hybrid DFT (HSE06) predicts that Ruddlesden-Popper Ba2ZrO4 (space group I4/mmm) has an a of 4.187 Å, a lattice parameter c of 13.42 Å, a volumetric mass density of 6.068 g/cm³, an average nearest-neighbour interatomic distance of 2.249 Å and a shortest nearest-neighbor distance of 2.093 Å. When it is measured, a = 4.205, c = 13.587 Å (diffraction).
hybrid DFT (HSE06) predicts that the (010) surface of InGa4AlSb6 (space group Cm) (19.6 Å film) has a calculated lowest direct bandgap of 1.304 eV.
DFT (r2SCAN) predicts that CaNi<sub>2</sub>P<sub>2</sub>O<sub>8</sub> (space group No. 148) has a largest atomic spin magnetic moment of 1.699 μB.
MACE-MPA-0 (machine-learned potential) gives kesterite CuAgZnSnS<sub>4</sub> a bulk modulus K of 59 GPa.
DFT (PBEsol) predicts that nickel incorporated on the silicon sublattice in triiron silicide (space group No. 225) (1 in 8) has a ΔE<sub>sub</sub> of 2.1 eV.
DFT (r2SCAN) predicts that iron incorporated on the platinum sublattice in Hf<sub>6</sub>PtBi (space group No. 200) (1 in 4) has a N(E) within ~0.4 eV of E<sub>F</sub> of 0.858 states/eV per atom, a degree of spin polarisation around E<sub>F</sub> of -7.64 %, a net μ<sub>spin</sub> per cell of 1.591 μB and a largest atomic spin magnetic moment of 2.849 μB.
N12 gives a neutral Zr-on-In antisite in Heusler ZrAu2In (space group Fm-3m) (32-atom cell) a N(E) within ~0.4 eV of E<sub>F</sub> of 0.450 states/eV per atom.
DFT (PBEsol) predicts that a neutral germanium vacancy (site 5 of 9) in ordered Sn<sub>0.0625</sub>Ge<sub>0.5625</sub>Si<sub>0.375</sub> (space group No. 160) (48-atom cell, from the pure elements) (remark: doubtful) has a defect formation energy of 2.3 eV.
DFT (PBEsol) predicts that VSb3Rh12 (space group Im-3m) has a ΔH<sub>f</sub> of -0.3 eV per atom.
HISS+SOC gives a (100)-oriented BaRhPtIn<sub>2</sub> surface (space group No. 129) (7.0 Å film) an electron work function of 3.6 eV.
DFT (PBEsol) predicts that lead incorporated on the silicon sublattice in ditantalum silicide (space group No. 140) (1 in 8) has a N(E) within ~0.4 eV of E<sub>F</sub> of 0.609 states/eV per atom.
hybrid DFT (HSE06) predicts that MgSc<sub>3</sub>In<sub>2</sub> (space group No. 123) (remark: doubtful: it includes the strain energy of another functional's geometry) has a ΔH<sub>f</sub> of -0.4 eV per atom.
hybrid DFT (HSE06) gives the (001) surface of Ra2PdO3 (space group Immm) (13.5 Å film) a CBM depth below vacuum of 1.3 eV.
DFT (r2SCAN) predicts that YCu<sub>4</sub> (space group No. 139) has a ΔH<sub>f</sub> of -0.1 eV per atom.
DFT (r2SCAN) gives HfAu4 (space group Fmmm) a N(E) within ~0.4 eV of E<sub>F</sub> of 0.383 states/eV per atom.
HISS gives the (110) surface of Tl2Pb2Se3 (space group C2/m) (12.4 Å film) a CBM depth below vacuum of 3.4 eV.
HSE12 gives a (110)-oriented ordered In<sub>0.6</sub>Ga<sub>0.4</sub>Te surface (space group No. 139) (6.1 Å film) a calculated VBM–CBM gap of 0.0 eV.
DFT (r2SCAN) predicts that a (110)-oriented Mg<sub>2</sub>Cr<sub>2</sub>O<sub>7</sub> surface (space group No. 12) (14.8 Å film) has a CBM depth below vacuum of 4.7 eV.
DFT (PBEsol) predicts that a neutral gold-on-indium antisite (13-fold site) in Ni<sub>6</sub>AuAg<sub>3</sub>In<sub>2</sub> (space group No. 156) (36-atom cell) has a N(E) within ~0.4 eV of E<sub>F</sub> of 1.083 states/eV per atom.
DFT (PBEsol) predicts that Ta4TiVO12 (space group Cm) (remark: doubtful) has a mixing enthalpy with respect to Cm Ta<sub>2</sub>TiO<sub>6</sub> and Cm Ta<sub>2</sub>VO<sub>6</sub> of -0.139 meV atom⁻¹.
DFT (PBEsol) gives Ti<sub>2</sub>TaSn (space group No. 123) a ΔH<sub>f</sub> of -0.3 eV per atom.
MS0 gives a neutral aluminum vacancy (next to 6 Al, 4 Ni and 4 Pt) in RuPtNi<sub>2</sub>Al<sub>4</sub> (space group No. 99) (32-atom cell, from the pure elements) (remark: doubtful: it includes the strain energy of another functional's geometry) a defect formation energy of 2.2 eV.
DFT (r2SCAN) predicts that zirconium incorporated on the hafnium sublattice (next to 10 Hf and 2 In) in Hf<sub>5</sub>In (space group No. 189) (1 in 30) has a ΔE<sub>sub</sub> of -0.1 eV.
SevenNet-0 (machine-learned potential) gives Co<sub>2</sub>GaGe (space group No. 225) a polycrystalline longitudinal sound velocity of 5.291 km/s, a polycrystalline transverse sound velocity of 2.172 km/s and an elastic-constant Debye temperature T<sub>D</sub> of 319.4 K.
DFT (PBEsol) predicts that Zr substituting for W (site 2 of 2) in monoclinic WO3 (space group P21/c) (1 in 8) (remark: doubtful) has a ΔE<sub>sub</sub> of 0.9 eV.
DFT (r2SCAN) gives iridium incorporated on the cobalt sublattice (next to 8 Co and 4 Cr) in CrCo<sub>3</sub> (space group No. 123) (1 in 24) (remark: doubtful) a ΔE<sub>sub</sub> of -1.1 eV.
hybrid DFT (HSE06) gives a (010)-oriented CuPS surface (space group No. 62) (7.1 Å film) a CBM depth below vacuum of 5.3 eV.
hybrid DFT (HSE06) gives a neutral lithium vacancy (next to 3 Li and 3 N) in Li<sub>6</sub>NCl<sub>3</sub> (space group No. 164) (40-atom cell, from the pure elements) (remark: doubtful: it includes the strain energy of another functional's geometry) a defect formation energy of 1.9 eV.
DFT (PBEsol) predicts that the (010) surface of InGa3PSb3 (space group P1) (6.4 Å film) has a CBM depth below vacuum of 4.6 eV.
rVV10 predicts that HfMn2Al4 (space group I4/mmm) has a net spin moment of 0.6 μ_B/atom.
r2SCAN+D3(BJ) predicts that a freestanding sheet of In<sub>6</sub>TeS<sub>2</sub>Se<sub>3</sub> (space group No. 8) (2 layers) (remark: doubtful) has a CBM depth below vacuum of 4.2 eV.
DFT (r2SCAN) gives Fe substituting for Cu in LaCu3O4 (space group Pm-3n) (1 in 12) (remark: doubtful) a N(E) within ~0.4 eV of E<sub>F</sub> of 0.290 states/eV per atom, a degree of spin polarisation around E<sub>F</sub> of 42.99 % and a net μ<sub>spin</sub> per cell of 0.251 μB.